Computed values

| Compound | Symmetry | Case | Theory | Remark | Result | measured |
|---|---|---|---|---|---|---|
| InGaAl5As7 | Cm | - | PET-OMat-S (machine-learned potential) | - | B$_{0}$ 63 GPa | - |
| ordered Hf$_{0.5}$Zr$_{0.5}$Se$_{3}$ | - | 2D form, both in-plane lattice constants changed by +1% | DFT-PBEsol | - | calculated energy gap 0.3 eV | - |
| La$_{3}$Si$_{2}$ | P4/mbm | - | DFT-r2SCAN | - | unit-cell parameter a 7.937 angstrom; lattice parameter c 4.483 angstrom; crystal density 5.562 g cm⁻³; mean nearest-neighbor separation 2.908 angstrom | a = 7.87, c = 4.5 Å, density = 5.633 g/cm³ (X-ray) |
| ordered Ga$_{0.75}$Al$_{0.25}$P | Cm | +1.5% equibiaxial strain in (001) | MACE-MPA-0 (machine-learned potential) | - | ΔE vs. the undeformed cell 4.299 meV per atom; ⟨σ$_{∥}$⟩ (tension positive) 2.164 GPa | - |
| Hf2WTiO8 | Cmm2 | -2.4% uniaxial strain along [001] | DFT-PBEsol | - | unit-cell parameter a 6.721 angstrom; b-axis lattice constant 6.815 angstrom; lattice parameter c 6.039 angstrom; crystal density 8.604 g cm⁻³; mean nearest-neighbor separation 1.990 angstrom; smallest first-neighbour distance of hafnium 2.038 angstrom | - |
| CuPt-ordered GaP$_{0.5}$As$_{0.5}$ | R3m | - | PBE+D3(BJ) | - | calculated energy gap 0.9 eV | GaP0.5As0.5 (alloy, F-43m): band gap = 2.05 eV |
| Nb$_{2}$Co$_{3}$Ag | R-3m | uniaxial strain ε = -1.5% along [1-100] | MACE-MPA-0 (machine-learned potential) | - | ΔE vs. the undeformed cell 1.760 meV per atom; σ$_{uniaxial}$ (tensile > 0) -2.693 GPa | - |
| WMo$_{2}$S$_{6}$ | - | 2D form, both in-plane lattice constants changed by +0.8% | rev-vdW-DF2 | - | calculated energy gap 1.6 eV | - |
| gallium(II) sulfide (GaS) | - | 2D form | rSCAN | - | calculated energy gap 2.8 eV | - |
| Ge2ZrTiO6 | Fm-3m | - | DFT-PBE | doubtful | harmonic mean of the directional hole effective masses 1.582 m₀ | - |
| WMo | Cmme | +0.8% biaxial strain in the (001) plane | DFT-PBEsol | - | largest W–ligand distance in the first coordination shell 2.743 angstrom; lattice strain Δd/d$_{0}$ of the (001) planes -0.728 % | - |
| TiAl$_{2}$ | Fm-3m | - | DFT-r2SCAN | - | average Fermi velocity 4.465 10⁵ m/s | - |
| AlB3N2P2 | Pmm2 | - | PBE+D3(BJ) | - | heat of formation -0.2 eV atom⁻¹ | - |
| SnSi$_{2}$ | P3m1 | - | PW91 | doubtful: the gap is so narrow that the bands may be crossed or inverted | calculated energy gap 0.0 eV | - |
| CuSn$_{2}$ZnO$_{4}$ | P4/nmm | lattice parameters set to CdSn$_{2}$ZnO$_{4}$ values | r²SCAN+D3(BJ) | - | calculated energy gap 0.0 eV | - |
| Na$_{2}$MgSe$_{2}$ | Ibam | - | DFT (LDA) | - | cell volume per atom 24 A^3/atom | - |
| RuNbS$_{4}$ | P-6m2 | - | rVV10 | - | B$_{0}$ 56 GPa | - |
| SiO2 | Cc | - | PBE+D3(BJ) | - | average electron effective mass 0.56 m₀ | SiO2 (amorphous): electron mass = 0.5 m_e (film, tunnelling effective mass, thermally grown thin oxide, Fowler-Nordheim tunnelling) |
| Mg$_{3}$B$_{5}$C | Amm2 | - | DFT-r2SCAN | - | electronic DOS in a window of about ±0.2 eV centered on the Fermi energy 0.140 states/eV per atom | - |
| ordered MoS$_{1.5}$Se$_{0.5}$ | P3m1 | uniaxial strain ε = -0.5% along [11-20] | GW (G0W0@PBE) | - | calculated energy gap 1.1 eV | MoS1.5Se0.5 (alloy, P63/mmc): optical gap = 1.79 eV (1 layer, photoluminescence) |
| Sr2TiSnO6 | P4/mmm | - | HSEsol | - | calculated minimum direct band gap 3.726 eV | - |
| klockmannite copper(II) selenide | P6$_{3}$/mmc | at p = 6 GPa | SCAN | - | electronic DOS in a window of about ±0.4 eV centered on the Fermi energy 0.293 states/eV per atom | - |
| Ti$_{3}$Hf$_{2}$C$_{2}$N$_{3}$ | Imm2 | - | MACE-MPA-0 (machine-learned potential) | without LO-TO splitting | maximum zone-center phonon frequency (no LO-TO splitting) 615 cm^-1 | - |
| 8H-zinc sulfide | - | +4.5% uniaxial deformation along [0001], cell otherwise fixed | DFT-PBE | without LO-TO splitting | maximum zone-center phonon frequency (no LO-TO splitting) 302 cm^-1 | unstrained ZnS (F-43m): highest zone-centre phonon = 277 cm⁻¹ (Raman scattering at room temperature) |